DFT results

formula; symmetry; case; theory; remark; result; experiment
trigonal C1 Mo1 Ti1; P3m1; (11-20) face, 4.5 Å film; r2SCAN+rVV10; -; DOS near EF (about ±0.2 eV) 0.720 states/eV per atom; -
trigonal Al1 Ga1 In1 N3; P3m1; Ge substituting for N (GeN) (next to 1 Ga and 3 In), 1 in 18; LDA; doubtful: the moment doesn't fit the electron count, so bands are partly filled on this k-mesh; "total magnetic moment per cell 0.625 Bohr magnetons; largest local magnetic moment (spin contribution) 0.073 Bohr magnetons"; -
rhombohedral In1 Sb1 Se1 Te2; R3m; freestanding sheet, 3 layers; revPBE+D3(BJ); doubtful; CBM depth below vacuum 4.80 eV; -
SnSb2Te4; -; sheet; rSCAN; -; CBM depth below vacuum 4.27 eV; -
orthorhombic platinum monosilicide; Pnma; Sn substituting for Si (SnSi), 12.5% Sn; PBEsol; -; DOS near EF (about ±0.4 eV) 0.246 states/eV per atom; -
trigonal Ag1 Cl2 Cu1; P3m1; -; PBE; -; volume 23.2 Å3/atom; -
monoclinic La1 O7 Si2 Y1; C2; -; MACE-MPA-0 (machine-learned potential); -; volume 14.1 Å3/atom; -
orthorhombic Co1 Cu2 Ti1; Pmmm; (110) face, 8.7 Å film; PBEsol; doubtful: it includes the strain energy of another functional's geometry; surface energy per unit area 1.94 J m-2; -
In2SeS; Pm; -; PBE+D3; -; theoretical direct band gap 0.589 eV; -
monoclinic Ge4 Se3 Sn2 Te3; Cm; (010) face, 18.8 Å film; rev-vdW-DF2; -; CBM depth below vacuum 4.31 eV; -
orthorhombic Bi1 Cd1 Cl1 S2; Pnma; -; SevenNet-0 (machine-learned potential); -; volume 25.0 Å3/atom; volume 23.76 Å³/atom (293 K, diffraction)
LaPdRuSn2; I-4m2; (100) surface, 4.5 Å film; PET-MAD-S 1.6 (machine-learned potential); -; surface energy per unit area 0.94 J m-2; -
rhombohedral Na1 O2 Ti1; R3m; neutral Ti-site vacancy (VTi), 28-atom cell, from the pure elements; r2SCAN+D3(BJ); doubtful: it includes the strain energy of another functional's geometry; ΔEf 1.17 eV; -
Si3C2Ge; Imm2; (100) surface, 4.9 Å film; r2SCAN; -; E_vac − EF 5.33 eV; -
tetragonal Al2 Ir1 Rh1 Ru2 Ti2; I4mm; Co substituting for Ir (CoIr), 1 in 4; r2SCAN; -; substitution energy E_sub 1.41 eV; -
orthorhombic ordered SnS0.5Se0.5; Pmc21; -; rev-vdW-DF2; -; theoretical direct band gap 0.834 eV; -
rhombohedral ordered ZnSe0.5Te0.5; R3m; (11-20) face, 6.3 Å film; LDA; -; IP 5.47 eV; -
α-cristobalite SiO2; P41212; (101) surface, 8.0 Å film; BKS (force field); -; surface energy per unit area 1.75 J m-2; SiO2 (phase not stated): mean surface energy 0.307 J/m² (silica)
β-Ge3N4; P63/m; (0001) surface, 7.7 Å film; PBE+D3; -; surface energy per unit area 2.13 J m-2; -
cubic ordered MgSe0.75S0.25; Pm-3m; -; HSE06; -; "theoretical largest energy gap near the Fermi level 2.758 eV; theoretical energy gap between occupied and unoccupied states 2.758 eV"; -
orthorhombic As2 Ga3 Sb1; Imm2; (010) face, 18.6 Å film; PBEsol; -; "mean nearest-neighbour (NN) spacing 2.482 Å; geometric slab thickness excluding atomic radii 16.96 Å; minimum atomic pair distance r_min 2.451 Å"; -
LaCuSbO; P4/nmm; -; PW91; doubtful: it relaxed to a cell whose proportions differ from the given one's by over 8%; DOS near EF (about ±0.2 eV) 0.430 states/eV per atom; -
OsRuAl4; C2/m; (110) surface, 11.8 Å film; r2SCAN; -; E_vac − EF 4.42 eV; -
trigonal Al1 As1 In2 Sb2; P3m1; (11-20) face, 8.9 Å film; PBEsol; -; IP 4.84 eV; -